Crystal  Symmetry  expt.  Method  Remark  Formation enthalpy [eV/atom]
Ga3Rh  P42/mnm, tetragonal  formation enthalpy -179 kJ/mol (by direct synthesis calorimetry)  optB86b-vdW  -  -0.40
α-zirconium monosilicide  -  formation enthalpy -37 kcal/mol, or -0.802 eV/atom (FeB type, 298 K)  PET-MAD (a learned potential that was trained on r2SCAN), at its own relaxed structure and not DFT's  -  -1.00
berthierite (FeSb2S4)  -  formation enthalpy -256.2 kJ/mol (298.15 K, critical compilation of equilibrium and calorimetric data)  HSE06+D3  D3 may have made this false  -0.49
rock-salt lead(II) sulfide  -  formation enthalpy -100.4 kJ/mol (298 K)  BLYP  -  -0.61
In2Te3 (diindium tritelluride)  Imm2, orthorhombic  In2Te3 (F-43m): formation enthalpy -191.7 kJ/mol  BEEF-vdW  -  -0.31
Si2ON2 (disilicon dinitride oxide)  Cmc21, orthorhombic  formation enthalpy -925 kJ/mol (sinoite, 298.15 K)  optB88-vdW  -  -1.74
half-Heusler HfNiSn  F-43m  -  optB86b-vdW  -  -0.65
FeSi-type osmium monosilicide  P213, cubic  formation enthalpy -65.2 kJ/mol, or -0.338 eV/atom (298 K)  DFT-PBE  -  -0.35